Calculated properties

Formula; Symmetry; System; measured; Method; Remark; V/N [A^3/atom]
CoCuSb; F-43m; -; -; PET-OMat-S (machine-learned potential); -; 17.2
tetragonal magnesium boron nitride; P4/mmm, No. 123; +2% biaxial strain in the (001) plane; unstrained Mg3BN3 (P63/mmc): volume = 12.46 Å³/atom (diffraction); MACE-MPA-0 (machine-learned potential); -; 11.2
rhombohedral Mg-Rh-Al compound Mg2RhAl3; R-3m, No. 166; -; -; hybrid DFT (HSE06); -; 16.7
tetragonal Nb-Au compound Nb3Au2; I4/mmm, No. 139; -; volume = 17.34 Å³/atom (diffraction); DFT (r2SCAN); -; 17.7
Ta2Mo2CN3; P3m1; +1% uniaxial strain along [0001]; -; DFT (PBEsol); -; 10.4
triclinic C8H7BrO2Ru; P-1, No. 2; at 6 GPa; C8H7BrO2Ru (P-1) at ambient pressure: volume = 12.71 Å³/atom (298 K, diffraction); r2SCAN+D3(BJ); -; 9.2
tetragonal sodium aluminum titanium selenide (NaAlTiSe4); I-4, No. 82; -; -; optB88-vdW; -; 28.5
HfTiAg10; I4/mmm; +1% uniaxial strain along [001]; -; DFT (PBEsol); -; 17.0
cubic tungsten gallium bromide (WGaBr6); F-43m, No. 216; -; -; r2SCAN+SOC; -; 33.5
tetragonal Co-Pt-Cu compound Co4Pt5Cu; P4/mmm, No. 123; +2% biaxial strain in the (001) plane; -; EAM (force field); -; 12.9
KGaSiS4; I-4; -; -; SCAN; -; 24.8
monoclinic rubidium hydrogen selenide; P2_1/m, No. 11; -; -; DFT (r2SCAN); -; 29.4
L12 VPt3; -; -; volume = 14.49 Å³/atom (diffraction); vdW-DF-cx; -; 14.6
rhombohedral hafnium tin platinum selenide (HfSnPtSe6); R3, No. 146; at 1 GPa; -; rev-vdW-DF2; -; 23.9
MgZnO2; I-42d; +1.5% biaxial strain in the (001) plane; -; DFT (PBEsol); -; 11.9
SrPbBi4O8; Cm; -; -; r2SCAN+D3(BJ); -; 17.8
wurtzite-kesterite copper zinc silicon sulfide; -; -3% biaxial strain in the (001) plane; unstrained Cu2ZnSiS4 (Pmn21): volume = 18.26 Å³/atom (296 K, diffraction); MACE-MPA-0 (machine-learned potential); -; 17.9
WCrPt2; Cmmm; -; -; DFT (r2SCAN); not the ground state; 15.0
cubic Ta-Hg compound Ta3Hg; Pm-3n, No. 223; -; -; DFT (PBEsol); -; 18.0
orthorhombic Y2Co3RhB4C2; C222, No. 21; -; -; MACE-MPA-0 (machine-learned potential); -; 11.1
monoclinic K2CP2; C2/m, No. 12; -; -; optB88-vdW; -; 28.3
orthorhombic lanthanum cerium iron germanide (LaCe2Fe3Ge9); Fmm2, No. 42; +1% biaxial strain in the (001) plane; -; DFT (PBEsol); -; 18.0
Rh2Al2Sn; P-3m1; -; -; rev-vdW-DF2; -; 16.9
Z-phase NbCrN; -; +0.8% biaxial strain in the (100) plane; unstrained NbCrN (P4/nmm): volume = 11.36 Å³/atom (diffraction); DFT (PBEsol); -; 11.0